Computed values

Q: What does DFT (r2SCAN) give for monoclinic Ca3Ga6BiSb2 in C2/m, monoclinic (remark: without LO-TO splitting)?
A: The top zone-centre optical mode is 200 cm⁻¹.

Task: estimate the DFT (r2SCAN) result for KCu3O2 in P-3m1 (on the lattice of RbCu3O2).
Answer: calculated minimum vertical band gap 1.580 eV

Q: What does r2SCAN+D3(BJ)-ATM give for trigonal niobium hemicarbide in P-3m1, trigonal?
A: The electronic density of states near the Fermi level (within about 0.4 eV) is 0.402 states/eV per atom.

Q: What does DFT (r2SCAN) give for trigonal InGaAlN3 in P3m1, trigonal (-1% uniaxial strain parallel to [0001])?
A: The unit-cell parameter a is 3.270 Å, the cell parameter along the c axis is 8.001 Å, the density is 5.681 g/cm^3, the ⟨dNN⟩ is 1.934 Å, the shortest In–X distance (X in the first shell) is 2.081 Å and the maximum first-shell bond length around indium is 2.173 Å.

Task: estimate the DFT (LDA) result for 4H-zinc(II) sulfide in P6_3mc, hexagonal.
Answer: cell volume per atom 19.0 Å³ per atom
In the lab, it shows a volume of 19.81 Å³/atom (4-layer polytype, diffraction).

Q: What does DFT (LDA) give for monoclinic NbVO5 in P2_1/m, monoclinic (remark: doubtful: it includes the strain energy of another functional's geometry)?
A: The energy relative to the composition-weighted average of V2O5 and Nb2O5 in their P21/m forms is 38.68 meV per atom.

Q: What does PET-OMat-S (machine-learned potential) give for tetragonal LaAgZnGa2 in I-4m2, tetragonal?
A: The cell volume per atom is 20.8 Å³ per atom.

Task: estimate the DFT (r2SCAN) result for BaPtZnIn in R3m (+1.5% uniaxial strain along [0001], other dimensions held).
Answer: electronic density of states near the Fermi level (within about 0.2 eV) 0.409 states/eV per atom, ⟨vF⟩ 5.405 10⁵ m/s, E_strained − E_unstrained 1.242 meV per atom and uniaxial stress σ (positive in tension) 1.044 GPa

Q: What does DFT (LDA) give for L10 NiPt?
A: The net spin moment is 0.00 μB per atom.
Experiment gives NiPt (disordered, Fm-3m) a saturation moment per atom of 0.25 μB (disordered, vibrating sample magnetometer).

Task: estimate the PET-OMat-S+D3(BJ) (machine-learned potential) result for rhombohedral ScGaN2 in R-3m, rhombohedral (-2% uniaxial strain parallel to [0001]).
Answer: cell volume per atom 10.3 Å³ per atom

Q: What does r2SCAN+D3(BJ) give for Sb2Sc2Se3STe2 in Cm?
A: The mean Se–neighbor distance (3 nearest neighbors) is 2.717 Å and the mean S–neighbor distance (3 nearest neighbors) is 2.579 Å.

Q: What does SOGGA give for tetragonal MgCu2Ga in P4/mmm, tetragonal?
A: The E_form is -0.11 eV/atom.